compound, symmetry, system, method, remark, result, lab value
2H-GaAgO2, P63/mmc, -, PBE, -, volume 12.5 A^3/atom, "GaAgO2 (Pna21): volume 13.59 Å³/atom (293 K, diffraction)"
Cs₂O₆IBr, Cm, -, PBEsol, -, a 6.542 angstrom; lattice constant b 6.456 angstrom; c 9.282 angstrom; density 4.818 g/cm3; cell angle beta (conventional cell) 91.12 deg, -
Li₂Cu₄BiAsO₈, P4mm, -, SevenNet-0 (machine-learned potential), -, lowest zone-centre optic mode frequency (negative when imaginary) 82.85 1/cm, -
Ti₃Mn₃InSb, Amm2, -, PBEsol, doubtful, magnetic moment per atom 0.55 μB per atom, -
InAlGa₂O₆, R3, -, LDA, -, formation energy from the elements -2.33 eV/atom, -
Li₂AgPb, F-43m, -, PBEsol+D3(BJ), -, electronic DOS in a window of about ±0.2 eV centered on the Fermi energy 0.249 states/eV per atom; mean carrier speed at the Fermi energy 10.67 10⁵ m/s, -
Ag, Fm-3m, -, LDA, -, electronic DOS in a window of about ±0.2 eV centered on the Fermi energy 0.256 states/eV per atom; mean carrier speed at the Fermi energy 14.39 10⁵ m/s, -
WMoN2, P-3m1, +1% biaxial strain in the (11-20) plane, revPBE, -, electronic DOS in a window of about ±0.2 eV centered on the Fermi energy 0.450 states/eV per atom; mean carrier speed at the Fermi energy 7.238 10⁵ m/s, -
AlP, F-43m, on the lattice of AlAs, PBE, without LO-TO splitting, highest phonon wavenumber at q = 0 (without LO–TO splitting) 368 1/cm, "unstrained AlP (F-43m): zone-centre TO phonon 13.2 THz, or 440.3 cm⁻¹"
rutile FeF2, P42/mnm, -, rSCAN, -, largest single-site spin moment (m_max) 3.427 μ_B, "ordered moment 4 μB (for Fe, 23 K)"
rhombohedral barium titanium oxide, R3m, P = 15 GPa, PBE, -, volume 12.1 A^3/atom, BaTiO3 (R3m) at ambient pressure: volume 12.84 Å³/atom (diffraction)
Sn₂GeSi, P3m1, (0001)-plane biaxial strain: +0.75%, PBE, without LO-TO splitting, highest phonon wavenumber at q = 0 (without LO–TO splitting) 314 1/cm, -
wurtzite CdTe, P63mc, -, r²SCAN, -, calculated minimum direct band gap 1.226 eV, "CdTe (P63mc): band gap 1.47 eV (film, UV-Vis absorption)"
CuScF2I2, P4mm, -, LDA, doubtful: it includes the strain energy of another functional's geometry, formation energy from the elements -2.18 eV/atom, -
SnGe5Si2, P3m1, P3m1 order with 20% unlike pairs, r²SCAN, -, volume 23.4 A^3/atom, -
platinum monosilicide (PtSi), P2₁3, using the CoSi cell parameters, r2SCAN+SOC, doubtful, electronic DOS in a window of about ±0.2 eV centered on the Fermi energy 0.203 states/eV per atom, -